| Crystal | Space group | Case | Theory | Remark | Result | experimental value |
|---|---|---|---|---|---|---|
| scandium copper indium oxide (Sc2CuInO5) | P3m1 | - | r2SCAN+rVV10 | - | reflectance at 589 nm 13.15 %; refractive index at 589 nm 2.087; extinction coefficient at 589 nm 0.289; refractive index at 193 nm 2.401; extinction coefficient at 193 nm 1.105 | - |
| NaCu2AsSe4 | P-42m | on the lattice of AgCu2AsSe4 | DFT (r2SCAN) | doubtful: it relaxed to a cell whose proportions differ from the given one's by over 8% | reflectance at 589 nm 43.47 %; refractive index at 589 nm 2.199; extinction coefficient at 589 nm 2.308; refractive index at 193 nm 1.784; extinction coefficient at 193 nm 1.669 | - |
| V4Mo3Ni | P4/mmm | - | DFT (r2SCAN) | - | reflectance at 589 nm 60.83 %; refractive index at 589 nm 3.490; extinction coefficient at 589 nm 3.935; refractive index at 193 nm 0.777; extinction coefficient at 193 nm 2.776 | - |
| antiperovskite Sc3InN | - | +1% [001] uniaxial strain | AM05 | - | reflectance at 589 nm 52.94 %; refractive index at 589 nm 4.156; extinction coefficient at 589 nm 2.957; refractive index at 193 nm 1.096; extinction coefficient at 193 nm 2.043 | - |
| Pb2Zn2SeTe3 | P-4m2 | at 6 GPa | EV93 | - | reflectance at 589 nm 39.64 %; refractive index at 589 nm 4.055; extinction coefficient at 589 nm 1.149; refractive index at 193 nm 1.488; extinction coefficient at 193 nm 1.965 | - |
| ordered HgSe0.75S0.25 | Cc | - | DFT (LDA) | doubtful: the cells may differ in a second way, such as a distortion that only some of them made, so their differences needn't come from the stated change | reflectance at 589 nm 37.34 % | - |
| intermetallic Ti4RuAu | P4/mmm | - | DFT (PBEsol) | - | reflectance at 589 nm 62.23 %; refractive index at 589 nm 3.740; extinction coefficient at 589 nm 4.140; refractive index at 193 nm 1.169; extinction coefficient at 193 nm 2.435 | - |
| A15 trimolybdenum silicide | Pm-3n | - | rMS-RPBEl | - | reflectance at 589 nm 58.95 %; refractive index at 589 nm 4.443; extinction coefficient at 589 nm 3.696; refractive index at 193 nm 1.791; extinction coefficient at 193 nm 2.795 | - |
| calcium magnesium germanide (CaMgGe) | P-62m | +2.4% [0001] uniaxial strain | DFT (LDA) | - | reflectance at 589 nm 59.70 %; refractive index at 589 nm 4.218; extinction coefficient at 589 nm 3.826; refractive index at 193 nm 0.789; extinction coefficient at 193 nm 1.832 | - |
| gold | - | (111)-plane biaxial strain: +1.5% | DFT (r2SCAN) | doubtful: two programs disagree under PBEsol | reflectance at 589 nm 73.21 %; refractive index at 589 nm 0.675; extinction coefficient at 589 nm 2.698; refractive index at 193 nm 1.698 | unstrained Au (Fm-3m): refractive index 0.194 (at 1000 nm, polarization of reflected light) |
| intermetallic Hf6CoGa2 | P-62m | P = 12 GPa | DFT (PBEsol) | - | reflectance at 589 nm 52.12 %; refractive index at 589 nm 3.495; extinction coefficient at 589 nm 2.998; refractive index at 193 nm 1.571; extinction coefficient at 193 nm 2.366 | - |
| Cd4Ga6O12S | I-43m | - | DFT (PBEsol) | - | reflectance at 589 nm 15.18 %; refractive index at 589 nm 2.271; extinction coefficient at 589 nm 0.102; refractive index at 193 nm 1.927; extinction coefficient at 193 nm 0.684 | - |
| CaGaP2O8 | C2/m | lattice parameters set to BaGaP2O8 values | DFT (r2SCAN) | - | reflectance at 589 nm 2.843 %; refractive index at 589 nm 1.357; extinction coefficient at 589 nm 0.177; refractive index at 193 nm 1.956; extinction coefficient at 193 nm 0.078 | - |
| D022 VAl3 | I4/mmm | +3.6% shear strain between [100] and [001] | DFT (r2SCAN) | - | reflectance at 589 nm 53.98 %; refractive index at 589 nm 5.292; extinction coefficient at 589 nm 2.531; refractive index at 193 nm 1.073; extinction coefficient at 193 nm 3.277 | - |
| Si2S3 | P-31m | - | r2SCAN+rVV10 | - | reflectance at 589 nm 26.80 %; refractive index at 589 nm 3.111; extinction coefficient at 589 nm 0.314; refractive index at 193 nm 2.640; extinction coefficient at 193 nm 2.211 | - |
| cobalt vanadium silicide (CoV2Si2) | P4/mbm | - | DFT (PBEsol) | - | reflectance at 589 nm 55.52 %; refractive index at 589 nm 3.861; refractive index at 193 nm 2.296; extinction coefficient at 193 nm 1.949 | - |
| dihafnium nitride | I41/amd | lattice parameters set to Ti2N values | DFT (PBEsol) | - | reflectance at 589 nm 58.09 %; refractive index at 589 nm 2.998; extinction coefficient at 589 nm 3.554; refractive index at 193 nm 1.910; extinction coefficient at 193 nm 1.482 | - |
| vanadium cobalt nickel silicide (VCoNiSi3) | R3m | +1.5% [1-100] uniaxial strain | DFT (PBEsol) | doubtful: differences from other cells or methods may come from unequal k-meshes, smearings or other settings | reflectance at 589 nm 51.82 %; refractive index at 589 nm 4.599; extinction coefficient at 589 nm 2.613 | - |
| intermetallic Ru6CoNi | Pm-3 | - | DFT (PBEsol) | - | reflectance at 589 nm 76.14 %; refractive index at 589 nm 2.122; extinction coefficient at 589 nm 5.082; refractive index at 193 nm 0.733; extinction coefficient at 193 nm 2.461 | - |
| ZrNbCN | Pmma | +0.5% biaxial strain in the (001) plane | DFT (PBEsol) | - | reflectance at 589 nm 36.93 %; refractive index at 589 nm 2.439; extinction coefficient at 589 nm 1.908; refractive index at 193 nm 2.160; extinction coefficient at 193 nm 2.321 | - |
| aluminum bismuth sulfide (AlBiS) | Pnma | - | mBEEF | doubtful: the result may have an error that comes from the set-up or the analysis | reflectance at 589 nm 26.82 % | - |
| Zr4B3C | Pm-3m | - | DFT (r2SCAN) | - | reflectance at 589 nm 48.43 %; extinction coefficient at 193 nm 2.117 | - |
| Zr2Ta2NbCo | C2/m | - | DFT (r2SCAN) | - | reflectance at 589 nm 65.20 %; refractive index at 589 nm 3.335; extinction coefficient at 589 nm 4.420; refractive index at 193 nm 1.397; extinction coefficient at 193 nm 2.476 | - |
| Ti2OF5 | Imm2 | - | DFT (r2SCAN) | - | reflectance at 589 nm 2.087 %; refractive index at 589 nm 1.247; extinction coefficient at 589 nm 0.213; refractive index at 193 nm 1.714 | - |
| NaCd4Bi3 | P4/mmm | - | DFT (r2SCAN) | - | reflectance at 589 nm 48.20 %; refractive index at 589 nm 4.047; extinction coefficient at 589 nm 2.404; refractive index at 193 nm 0.556; extinction coefficient at 193 nm 1.814 | - |
| NiAs-type ScTe | P63/mmc | -1.5% biaxial strain in the (10-10) plane | DFT (PBEsol) | - | reflectance at 589 nm 28.86 %; refractive index at 589 nm 2.194; extinction coefficient at 589 nm 1.461; refractive index at 193 nm 1.734; extinction coefficient at 193 nm 2.299 | - |
| CuC2N3 | Cmcm | - | HSE06+BSE | - | reflectance at 589 nm 17.34 %; refractive index at 589 nm 2.427 | - |
| intermetallic TiMn4Al | F-43m | (111)-plane biaxial strain: -4.5% | DFT (r2SCAN) | - | reflectance at 589 nm 67.68 %; refractive index at 193 nm 1.065 | - |
| Al4GaN4As | I-4m2 | - | MVS | doubtful | reflectance at 589 nm 6.862 %; refractive index at 589 nm 1.671; extinction coefficient at 589 nm 0.205 | - |
| Ba3In2O6 | I4/mmm | -2.4% biaxial strain in the (001) plane | SCAN0 | doubtful | reflectance at 589 nm 9.908 %; refractive index at 589 nm 1.919 | - |
| silver gallium ditelluride | P-4m2 | - | DFT (PBEsol) | - | reflectance at 589 nm 29.81 %; refractive index at 589 nm 3.184; extinction coefficient at 589 nm 0.800; refractive index at 193 nm 1.127; extinction coefficient at 193 nm 2.176 | AgGaTe2 (I-42d): refractive index 3 (infrared refractive index) |
| beta-dimolybdenum nitride | - | - | MS1 | - | reflectance at 589 nm 56.23 %; refractive index at 589 nm 4.529; extinction coefficient at 589 nm 3.290; refractive index at 193 nm 1.633; extinction coefficient at 193 nm 2.512 | - |